r2SCAN+rVV10 predicts that Mo2Se3S in P3m1, no. 156 has a gap slope with pressure of -21.8 meV/GPa, a calculated gap slope with log volume of 0.86 eV, a calculated least direct gap slope with log volume of -1.31 eV and a hydrostatic bulk modulus of 39.4 GPa.

r2SCAN+rVV10 predicts that C14H14N4O4Zn in Cc has a gap slope with pressure of -91.0 meV/GPa, a calculated gap slope with log volume of 1.14 eV, a calculated least direct gap slope with log volume of 1.14 eV and a hydrostatic bulk modulus of 12.6 GPa.

r²SCAN predicts that BaSrTi2O6 in I4mm, no. 107 has a gap slope with pressure of 5.4 meV/GPa, a calculated gap slope with log volume of -0.73 eV, a calculated least direct gap slope with log volume of -0.73 eV and a hydrostatic bulk modulus of 134 GPa.

r2SCAN+rVV10 gives C12H20CuN12Na2O18 in P-1, no. 2 a gap slope with pressure of -21.6 meV/GPa, a calculated gap slope with log volume of 0.56 eV, a calculated least direct gap slope with log volume of -1.64 eV and a hydrostatic bulk modulus of 26.2 GPa.

r2SCAN+U gives MnAsO4·H2O in C2/c a gap slope with pressure of -17.9 meV/GPa, a calculated gap slope with log volume of 1.04 eV, a calculated least direct gap slope with log volume of 0.88 eV, a log moment slope with log volume of 0.12 and a hydrostatic bulk modulus of 57.9 GPa.

r2SCAN+rVV10 predicts that CuS2O5 in C2/c, no. 15 has a gap slope with pressure of 0.2 meV/GPa, a calculated gap slope with log volume of 0.00 eV, a calculated least direct gap slope with log volume of 0.04 eV, a log moment slope with log volume of -0.05 and a hydrostatic bulk modulus of 21.1 GPa.

r²SCAN predicts that CuGaMo2O8 in C2/c has a gap slope with pressure of -1.1 meV/GPa, a calculated gap slope with log volume of 0.19 eV, a calculated least direct gap slope with log volume of -0.81 eV and a hydrostatic bulk modulus of 164 GPa.

r²SCAN predicts that MnGa2S4 in C2/c, no. 15 has a gap slope with pressure of 29.1 meV/GPa, a calculated gap slope with log volume of -1.26 eV, a calculated least direct gap slope with log volume of -1.08 eV, a log moment slope with log volume of 0.11 and a hydrostatic bulk modulus of 43.4 GPa.

r²SCAN predicts that LaBiV2O8 in I-4m2, no. 119 has a gap slope with pressure of -22.4 meV/GPa, a calculated gap slope with log volume of 2.57 eV, a calculated least direct gap slope with log volume of -1.06 eV and a hydrostatic bulk modulus of 115 GPa.

r²SCAN gives LiBaZr2F11 in I4/m, no. 87 a gap slope with pressure of 36.5 meV/GPa, a calculated gap slope with log volume of -2.39 eV, a calculated least direct gap slope with log volume of -2.42 eV and a hydrostatic bulk modulus of 65.4 GPa.

r²SCAN gives ZrGeO4 in I4_1/amd, no. 141 a gap slope with pressure of 32.2 meV/GPa, a calculated gap slope with log volume of -6.75 eV, a calculated least direct gap slope with log volume of -6.75 eV and a hydrostatic bulk modulus of 210 GPa. In experiments on ZrGeO4 (I41/a), the bulk modulus is 238 GPa (high-pressure angle-dispersive powder X-ray diffraction).

r²SCAN predicts that AgBi2SbO6 in R3, no. 146 has a gap slope with pressure of -7.5 meV/GPa, a calculated gap slope with log volume of 0.47 eV, a calculated least direct gap slope with log volume of -0.21 eV and a hydrostatic bulk modulus of 62.8 GPa.

r2SCAN+rVV10 predicts that C14H14N4O4 in P-1, no. 2 has a gap slope with pressure of -42.5 meV/GPa, a calculated gap slope with log volume of 0.59 eV, a calculated least direct gap slope with log volume of 0.50 eV and a hydrostatic bulk modulus of 13.8 GPa.

r2SCAN+U predicts that Tl2Mn2O7 in Fd-3m has a gap slope with pressure of 18.0 meV/GPa, a calculated gap slope with log volume of -3.53 eV, a calculated least direct gap slope with log volume of -3.89 eV, a log moment slope with log volume of 0.75 and a hydrostatic bulk modulus of 196 GPa.

r2SCAN+rVV10 gives TiF4 in C2/c, no. 15 a gap slope with pressure of -46.0 meV/GPa, a calculated gap slope with log volume of 0.85 eV, a calculated least direct gap slope with log volume of 0.73 eV and a hydrostatic bulk modulus of 18.6 GPa.

r2SCAN+U predicts that MgMnGa2O6 in R3, no. 146 has a gap slope with pressure of 21.8 meV/GPa, a calculated gap slope with log volume of -4.47 eV, a calculated least direct gap slope with log volume of -4.71 eV, a log moment slope with log volume of 0.45 and a hydrostatic bulk modulus of 205 GPa.

r2SCAN+rVV10 gives CaSn2Br6 in C2/m, no. 12 a gap slope with pressure of -103 meV/GPa, a calculated gap slope with log volume of 1.94 eV, a calculated least direct gap slope with log volume of 2.50 eV and a hydrostatic bulk modulus of 18.8 GPa.

r2SCAN+U predicts that α-Fe2O3 in R-3c, no. 167 has a gap slope with pressure of -0.1 meV/GPa, a calculated gap slope with log volume of 0.03 eV, a calculated least direct gap slope with log volume of 0.13 eV, a log moment slope with log volume of 0.14 and a hydrostatic bulk modulus of 215 GPa. In experiments on Fe2O3 (R-3c), the bulk modulus is 231 GPa (powder, X-ray diffraction under hydrostatic compression below 30 kbar).

r2SCAN+rVV10 gives C6H14CuN2O6 in P2_1, no. 4 a gap slope with pressure of 6.3 meV/GPa, a calculated gap slope with log volume of -0.13 eV, a calculated least direct gap slope with log volume of -0.18 eV and a hydrostatic bulk modulus of 20.0 GPa.

r2SCAN+rVV10 predicts that Cs3TeSe in P-6, no. 174 has a gap slope with pressure of -83.6 meV/GPa, a calculated gap slope with log volume of 1.21 eV, a calculated least direct gap slope with log volume of 0.93 eV and a hydrostatic bulk modulus of 14.5 GPa.

r²SCAN gives YScO2Te in P2_1/m, no. 11 a gap slope with pressure of 9.6 meV/GPa, a calculated gap slope with log volume of -0.86 eV, a calculated least direct gap slope with log volume of -4.88 eV and a hydrostatic bulk modulus of 88.9 GPa.

r2SCAN+rVV10 predicts that Rb2AgVSe4 in Fddd, no. 70 has a gap slope with pressure of -1.4 meV/GPa, a calculated gap slope with log volume of 0.03 eV, a calculated least direct gap slope with log volume of 0.10 eV and a hydrostatic bulk modulus of 19.1 GPa.

r2SCAN+rVV10 gives C12H36Br2P4Tc in I-42m a gap slope with pressure of -6.8 meV/GPa, a calculated gap slope with log volume of 0.07 eV, a calculated least direct gap slope with log volume of 0.07 eV and a hydrostatic bulk modulus of 10.8 GPa.

r2SCAN+rVV10 predicts that C9H15ClN2O3 in P2_1, no. 4 has a gap slope with pressure of -121 meV/GPa, a calculated gap slope with log volume of 1.80 eV, a calculated least direct gap slope with log volume of 1.80 eV and a hydrostatic bulk modulus of 14.8 GPa.